DFT results

According to r2SCAN, LaLuPd2Si6 (space group P4mm) has a density of 6.56 g/cm³, an energy above competing phases of 87 meV/atom, a cohesive energy of 5.06 eV/atom and a states at Fermi level of 0.28 per eV per atom.

According to PBEsol, Ga3Si5P2 (space group Pmm2) has a net magnetic moment of 0.00 μB per atom.

According to r2SCAN, CaGa2N2 (space group R-3m) (temperature: 300, carriers: holes, doping: 18) has an electronic permittivity, as AMSET was given it of 7.0, a static permittivity, as AMSET was given it of 15.2, a polar phonon's effective energy of 75 meV and a longitudinal modulus, as AMSET was given it of 268 GPa.

According to HSE06, of the electrons alone, at long wavelengths, Ba2Mg(BO3)2 (space group R-3m) has a birefringence of 0.112 and a refractive index of 1.779.

According to r2SCAN, RaSrHg (space group I4mm) has a density of 6.46 g/cm³, an energy above competing phases of 19 meV/atom, a cohesive energy of 1.61 eV/atom and a states at Fermi level of 0.86 per eV per atom.

According to r2SCAN, BS (boron monosulfide) (space group I4/m) has a density of 2.61 g/cm³, an energy above competing phases of 44 meV/atom and a cohesive energy of 5.01 eV/atom.

At the HSE06 level, SrMgH4 (space group Cmc2_1) shows a computed band gap of 3.71 eV.

At the r2SCAN with independent particles and HSE06's gap, at 589 nm level, SrSeBr (space group P21/c) (gap: HSE06, wavelength: 589, thickness: 500) shows a refractive index at 589 nm, if that lies below the direct gap of 2.57 and a birefringence at 589 nm, if that lies below the direct gap of 0.891.

At the r2SCAN+rVV10 level, Hf2ZrZnN (space group Cmcm) shows a formation energy of -1.02 eV per atom.

According to r2SCAN, AgAuSb2 (space group P-3m1) has a volume of 23.9 Å³ per atom.

At the r2SCAN+D4 level, HgV2O6 (mercury(II) metavanadate) (space group C2/m) shows a net magnetic moment of 0.00 μB per atom.

According to Boltzmann equation in PET-OMat, on a structure that the potential relaxed and DFT didn't, NaLuGe (space group F-43m) (temperature: 300, grain: 50) has a share of the lattice thermal conductivity that is tunnelling between modes at 300 K by the Boltzmann equation in a learned potential of 1 %, a share of the heat-carrying phonons' scattering that is by four-phonon collisions at 300 K by the Boltzmann equation in a learned potential of 6 %, a free path beyond which half of the heat is carried at 300 K by the Boltzmann equation in a learned potential of 271.7 nm and a mean lattice thermal conductivity in grains of 50 nm at 300 K by the Boltzmann equation in a learned potential of 1.83 W/(m K).

According to r2SCAN+rVV10, Sn2TeSe (space group Pmn2_1) has a formation energy of -0.37 eV per atom.

According to r2SCAN+D4, PtTeSe (space group P-3m1) has a computed band gap of 0.00 eV.

At the isotropic Eliashberg theory in PBEsol level, Th2CH3 (space group P-3m1) shows a superconducting temperature by isotropic Eliashberg theory of 4.6 K.

At the Boltzmann equation in PET-MAD, on a structure that the potential relaxed and DFT didn't level, PdPtSnS6 (space group P3m1) (temperature: 300) shows a share of the lattice thermal conductivity that is tunnelling between modes at 300 K by the Boltzmann equation in a learned potential of 0.0 %, a share of the heat-carrying phonons' scattering that is by four-phonon collisions at 300 K by the Boltzmann equation in a learned potential of 5 % and a free path beyond which half of the heat is carried at 300 K by the Boltzmann equation in a learned potential of 145.7 nm.

According to r2SCAN, SrTh(O2)3 (space group Pm-3) has a formation energy of -2.30 eV per atom.

At the r2SCAN level, NaW2O6F (space group Cc) shows a volume of 13.6 Å³ per atom.

According to PBEsol, CsHg2 (space group Imma) has a volume of 35.4 Å³ per atom.

According to rev-vdW-DF2, BaAlGe (space group P6_3/mmc) has a density of 4.69 g/cm³ and a states at Fermi level of 0.52 per eV per atom.

At the r2SCAN level, Mg2Mo3O8 (space group P63mc) shows a density of 5.42 g/cm³, an energy above competing phases of -57 meV/atom and a cohesive energy of 5.74 eV/atom.

At the r2SCAN level, LiPt2Ag2 (space group R-3m) shows a resistivity at 300 K of 4.5 μΩ cm.

At the r2SCAN+rVV10 level, Cs3Sn2H4F7 (space group C2/m) shows a net magnetic moment of 0.00 μB per atom.

According to r2SCAN, Na2Mg(CO3)2 (space group P-3) has a volume of 11.4 Å³ per atom. As measured, Na2Mg(CO3)2 (R-3) has a volume of 10.52 Å³/atom (diffraction).